DFT results

cubic BaF2 by PBE+D3 → mean atomic volume 20.6 Å3/atom; vs measured: volume = 19.86 Å³/atom (diffraction)
trigonal NNbTi in P3m1, No. 156 by PET-OMat-S (machine-learned potential) → mean atomic volume 13.2 Å3/atom
tetragonal AsMgNa in P4/nmm, No. 129, -2% (001) biaxial strain by PET-OMat-S (machine-learned potential) → mean atomic volume 22.8 Å3/atom; vs measured: unstrained AsMgNa (P4/nmm): volume = 23.26 Å³/atom (diffraction)
wurtzite InN in P6_3mc, No. 186, -0.5% axial strain in the [0001] direction by DFT (PBEsol) → mean atomic volume 15.5 Å3/atom; vs measured: unstrained InN (P63mc): volume = 15.39 Å³/atom (diffraction)
fcc Al, +0.8% (111) biaxial strain by r2SCAN meta-GGA → mean atomic volume 16.1 Å3/atom; vs measured: unstrained Al (Fm-3m): volume = 16.41 Å³/atom (diffraction)
A15 GeV3 in Pm-3n, No. 223 by DFT (PBEsol) → mean atomic volume 13.0 Å3/atom; vs measured: volume = 13.61 Å³/atom (diffraction)
trigonal GeSi3 in P3m1, No. 156, -1.5% axial strain in the [0001] direction by GFN1-xTB (tight binding) → mean atomic volume 22.4 Å3/atom
NaGe2 in P-3m1 by PET-OMAD-S (machine-learned potential) → mean atomic volume 23.4 Å3/atom